DFT results

PBEsol gives ZrNbSi (space group Ima2) a longitudinal acoustic velocity (polycrystalline average) of 6.792 km s⁻¹, a v$_{t}$ (polycrystal) of 4.043 km s⁻¹ and a Debye temperature from elastic wave velocities of 515.3 K.
In experiments on Ti2N (P42/mnm), the formation enthalpy is -397.4 kJ/mol (handbook value quoted as experimental). MACE-MPA-0 (machine-learned potential) predicts that Ti2N (space group Cmcm) has a formation energy from the elements of -1.30 eV/atom.
PBEsol predicts that Hg$_{3}$SnMg$_{2}$Se$_{3}$Te$_{3}$ (space group Cm, no. 8) has a lowest zone-centre optic mode frequency (negative when imaginary) of 26.67 cm-1.
HSE06 predicts that Al$_{2}$In$_{2}$N$_{3}$As (space group R3m, no. 160) (remark: doubtful: it includes the strain energy of another functional's geometry) has a formation energy from the elements of -0.41 eV/atom.
r²SCAN gives the sodium zinc gallium oxide NaZn$_{2}$GaO$_{4}$ (space group I$\bar{4}$2m, no. 121) (+1% biaxial strain in the (110) plane) a cell volume per atom of 12.3 A^3/atom.
MACE-MPA-0 (machine-learned potential) gives the magnesium cadmium zinc oxide Mg$_{2}$CdZnO$_{4}$ (space group P$\bar{4}$m2, no. 115) (+3% biaxial strain in the (001) plane) a strain energy of 6.038 meV atom⁻¹ and a mean in-plane stress (negative in compression) of 2.312 GPa.
LDA predicts that the Fe-Ir-Rh compound FeIr$_{2}$Rh (space group I$\bar{4}$m2, no. 119) has an electronic DOS in a window of about ±0.2 eV centered on the Fermi energy of 1.191 states/eV per atom, an average Fermi velocity of 3.949 10⁵ m/s, a spin polarization near the Fermi level of -7.61 % and a maximum local spin moment of 1.651 μ_B.
PBEsol+DMFT predicts that the niobium silver carbide Nb$_{2}$AgC (space group R$\bar{3}$m, no. 166) has a largest lasting magnetic moment of any d shell in the paramagnetic regime of 0.092 μ_B, a maximum instantaneous local moment of a d shell of 1.700 μ_B and a ratio of the quasiparticle effective mass to the band mass of 1.088.
rVV10 predicts that NiGa2O4 (space group P-3m1) has a lowest zone-centre optic mode frequency (negative when imaginary) of 75.12 cm-1.
r²SCAN gives Ta3NbNi2 (space group Amm2) an average distance d$_{avg}$ from Nb to the 12 nearest atoms of 2.843 Å.
rSCAN predicts that the Ni-Au-Al compound Ni$_{2}$AuAl (space group P4/mmm, no. 123) (on the lattice of Ni2AuGa) has a magnetization M of 0.00 μ_B/atom.
PBEsol gives Ga$_{5}$PAs$_{4}$ (space group I$\bar{4}$m2, no. 119) (remark: doubtful) a static k value of 15.2.
LDA gives SnSb2Te4 (space group R-3m) (-1.5% uniaxial strain along [1-100]) a strain energy of 1.192 meV atom⁻¹ and a uniaxial tensile stress (negative in compression) of -0.804 GPa.
PBEsol gives CsCl-type iron monosilicide (+1% biaxial strain in the (001) plane) (remark: doubtful) an average Fermi velocity of 1.680 10⁵ m/s.
r²SCAN gives Au$_{3}$AsTe$_{4}$ (space group I$\bar{4}$2m, no. 121) (+0.75% biaxial strain in the (001) plane) a length of lattice vector a of 6.327 Å, a c-axis lattice parameter of 12.29 Å, a D$_{calc}$ of 7.937 g/cm3, a ⟨d$_{NN}$⟩ of 2.709 Å, a smallest first-neighbour distance of arsenic of 2.727 Å and a longest As bond length in the first coordination shell of 2.727 Å.
r²SCAN predicts that the yttrium lithium sulfide YLiS$_{2}$ (space group P2/m, no. 10) has a cell volume per atom of 22.2 A^3/atom.
HSE06 gives Ta$_{8}$Si$_{3}$Ge (space group P422, no. 89) a C33 of 327.1 GPa, a C44 of 146.7 GPa, a ν$_{VRH}$ of 0.284, a longitudinal acoustic velocity (polycrystalline average) of 5.289 km s⁻¹, a v$_{t}$ (polycrystal) of 2.902 km s⁻¹ and a Debye temperature from elastic wave velocities of 380.9 K.
As measured, CoPdO2 (R-3m) at ambient pressure has a band gap of 0 eV (a metal, no gap). HSE06 predicts that CoPdO$_{2}$ delafossite (at 5 GPa) has a computed E$_{g}$ of 0.00 eV.
GFN1-xTB (tight binding) gives Al$_{5}$NP$_{4}$ (space group I$\bar{4}$, no. 82) a lowest zone-centre optic mode frequency (negative when imaginary) of 133.6 cm-1.
PBEsol predicts that CuYNa$_{2}$I$_{5}$Br (space group P1, no. 1) (remark: without LO-TO splitting) has a top zone-centre optical mode of 195 cm-1.
optB88-vdW+U gives the chromium tin oxide CrSnO$_{2}$ (space group P6$_{3}$/mmc, no. 194) (+1.5% biaxial strain in the (11-20) plane) an electronic DOS in a window of about ±0.2 eV centered on the Fermi energy of 0.102 states/eV per atom, a spin polarization near the Fermi level of 0.98 % and a maximum local spin moment of 3.030 μ_B.
PBEsol gives the Ta-W-Mo compound TaW$_{2}$Mo (space group F$\bar{4}$3m, no. 216) an electronic DOS in a window of about ±0.2 eV centered on the Fermi energy of 0.413 states/eV per atom, an average Fermi velocity of 7.881 10⁵ m/s, a shear modulus (VRH average) of 128.0 GPa, a VRH Young's modulus of 334.2 GPa, a C11 of 490.1 GPa and a C12 of 184.8 GPa.
HSE06 predicts that the lead hafnium selenide PbHfSe$_{3}$ (space group P$\bar{1}$, no. 2) (remark: without LO-TO splitting) has a top zone-centre optical mode of 218 cm-1.
PBEsol gives Zn$_{2}$Mg$_{2}$STe$_{3}$ (space group Pmm2, no. 25) (+3% uniaxial strain along [100]) a lowest zone-centre optic mode frequency (negative when imaginary) of 45.81 cm-1.
PBEsol gives the zirconium niobium boride ZrNbB$_{4}$ (space group Pmma, no. 51) (2 + 2 superlattice) an electron-phonon coupling constant λ of 0.474 and a mean free path of electrons at 300 K of 9.165 nm.
PBEsol predicts that B2 MgAu (+2.25% biaxial strain in the (001) plane, other dimensions held) has an electronic DOS in a window of about ±0.2 eV centered on the Fermi energy of 0.289 states/eV per atom, an average Fermi velocity of 13.31 10⁵ m/s, a strain energy of 8.839 meV atom⁻¹ and a mean in-plane stress (negative in compression) of 3.822 GPa.
PBEsol+D3(BJ) gives the tin lead silicide Sn$_{2}$Pb$_{3}$Si$_{3}$ (space group Cmm2, no. 35) a computed E$_{g}$ of 0.00 eV.
HISS gives ZnSrTeO$_{5}$ (space group C2/c, no. 15) a computed E$_{g}$ of 4.94 eV.
rSCAN gives the Y-Cu compound YCu$_{5}$ (space group F$\bar{4}$3m, no. 216) a formation energy from the elements of -0.17 eV/atom.
HSE06 predicts that the Hf-Co-Zn compound HfCoZn (space group Cmcm, no. 63) (remark: without LO-TO splitting) has a top zone-centre optical mode of 263 cm-1.
HSE06+BSE predicts that the barium hafnium vanadium oxide BaHfV$_{2}$O$_{8}$ (space group P$\bar{3}$m1, no. 164) (+2% biaxial strain in the (10-10) plane) has a binding energy E$_{bind}$ of the lowest momentum-direct exciton of 1.349 eV, a lowest bright exciton energy of 3.653 eV and a real part of the complex refractive index at 589 nm with excitonic effects of 2.040.
PBEsol gives Zr3TiO8 (space group P-43m) a lowest zone-centre optic mode frequency (negative when imaginary) of 141.6 cm-1.